ZnHf$_{2}$N$_{2}$S$_{2}$ (R$\bar{3}$m)
functional: HSE06 hybrid DFT
calculated band gap: 2.5 eV

CoRuSi$_{2}$ (R3)
functional: r2SCAN meta-GGA
density: 7.47 g/cm³
energy above competing phases: 18 meV/atom
cohesive energy: 5.64 eV/atom
states at Fermi level: 0.08 per eV per atom

InGa$_{2}$AlS$_{4}$ (P3m1)
functional: r2SCAN meta-GGA
net magnetic moment: 0.0 μB/atom

CuAuBe$_{2}$ (Fm$\bar{3}$m)
functional: r2SCAN meta-GGA
formation energy: -0.1 eV/atom

CaAlB$_{3}$O$_{7}$ (Pc)
functional: r2SCAN meta-GGA
formation energy: -2.9 eV/atom

Cs3Pt (Pnma)
functional: r2SCAN meta-GGA
density: 4.70 g/cm³
energy above competing phases: 113 meV/atom
cohesive energy: 1.93 eV/atom
states at Fermi level: 0.67 per eV per atom

ordered Hg$_{0.25}$Zn$_{0.75}$Sb$_{2}$ (P2$_{1}$), (103) face
functional: r2SCAN+rVV10
surface energy: 0.5 J/m2

Y$_{6}$Ni$_{2}$Rh (Immm)
functional: r2SCAN, with independent particles
film's extinction coefficient k at 193 nm: 1.71
film's refractive index n at 193 nm: 1.02

NaCuIn$_{2}$Te$_{4}$ (I$\bar{4}$2m)
functional: r2SCAN meta-GGA
shear modulus: 12 GPa
Young's modulus: 32 GPa

NaVO$_{3}$ (Pm)
functional: r2SCAN+U
density: 3.46 g/cm³
observed: NaVO3 (β, metamunirite, Pnma): density = 2.92 g/cm³ (calculated from unit cell, X-ray)

Cs$_{2}$Te$_{3}$ (Cmc2$_{1}$), (112) face
functional: r2SCAN+rVV10
surface energy: 0.3 J/m2

AgMgBeAlTe$_{4}$ (Pc)
functional: HSE06 hybrid DFT
calculated least direct gap: 2.88 eV
calculated band gap with spin-orbit coupling: 2.63 eV
density: 4.83 g/cm³
energy above competing phases: 20 meV/atom

Zr$_{2}$BeGeTe (P$\bar{6}$m2), element: Ge
functional: r2SCAN+rVV10, harmonic
root-mean-square displacement of Ge along one axis at 298 K by r2SCAN with dispersion forces: 0.062 Å

delafossite AgAlO2 (R-3m), temperature: 300, carriers: electrons, doping: 19
functional: r2SCAN's bands with HSE06's correction to the gap (with spin-orbit coupling)
calculated band gap with spin-orbit coupling: 2.84 eV
observed: optical gap = 3.6 eV (powder, diffuse reflectance)

HgMn2S3 (P3m1)
functional: r2SCAN meta-GGA
density: 4.90 g/cm³
energy above competing phases: 29 meV/atom
cohesive energy: 3.42 eV/atom

Ac$_{2}$MgO$_{4}$ (I4/mmm)
functional: r2SCAN meta-GGA
static dielectric constant: 35